Calculated properties

Compound & Symmetry & Case & Theory & Remark & Result & experiment \\
\hline
GaCuSTe & R3m, no. 160 & - & DFT (PBEsol) & doubtful & minimum first-shell distance around S 2.213 angstrom & - \\
ordered Sc$_{0.4}$In$_{0.2}$Al$_{0.4}$N & Immm, no. 71 & -3% uniaxial deformation along [100] & PET-OMat-S (machine-learned potential) & - & E(ε) − E(0) 12.53 meV/atom; uniaxial stress σ (positive in tension) -12.74 GPa & - \\
Li2TiMoO6 & R3 & - & DFT (PBEsol) & doubtful & electron band mass 2.42 mₑ & - \\
LiScCo4Se8 & F-43m & - & RPBE+U & - & calculated minimum direct band gap 1.256 eV & - \\
NiSnPF & P4/mmm, no. 123 & pressurized to 12 GPa & DFT (PBEsol) & - & net spin moment 0.17 μB/atom & - \\
GeSi2O6 & C222 & +1% uniaxial strain along [010] & DFT (PBE) & - & E(ε) − E(0) 0.369 meV/atom; uniaxial stress σ (positive in tension) 0.806 GPa & - \\
ordered Hf$_{0.5}$Ti$_{0.5}$O$_{2}$ & P2$_{1}$/m, no. 11 & - & r2SCAN+rVV10 & doubtful & electron band mass 3.01 mₑ & - \\
SnHfSr$_{2}$O$_{6}$ & P4/mmm, no. 123 & - & DFT (r2SCAN) & - & electron band mass 0.33 mₑ & - \\
ordered AlAs$_{0.5}$Sb$_{0.5}$ & P-4m2, no. 115 & - & DFT-LDA & - & calculated bandgap 0.81 eV & - \\
PbGe$_{3}$Se$_{4}$ & Pm, no. 6 & - & r2SCAN+rVV10 & - & volume per atom 24.9 Å^3/atom & - \\
ZnGePAs & I212121 & - & PBE+D3(BJ) & - & calculated bandgap 0.57 eV & - \\
PtMnSb & F-43m, no. 216 & - & DFT-LDA & - & calculated bandgap 0.00 eV & - \\
copper(II) oxide (CuO) & P4$_{2}$/mmc, no. 131 & -4.5% biaxial strain in (001), no Poisson relaxation & DFT (PBEsol) & - & density of states within about 0.2 eV of the Fermi energy 0.558 states/eV per atom; Fermi-surface average of v$_{F}$ 3.011 10⁵ m/s & - \\
MgZnO2 & R-3m & - & DFT (PBEsol) & - & static k value 16.2 & - \\
InNiSi & I4mm, no. 107 & - & DFT (PBEsol) & - & volume per atom 15.6 Å^3/atom & - \\
CoMnRuSi & F-43m, no. 216 & - & DFT (PBE) & - & net spin moment 1.00 μB/atom & CoMnRuSi (alloy, Fm-3m): saturation moment per atom = 0.98 μB (3 K, vibrating sample magnetometry) \\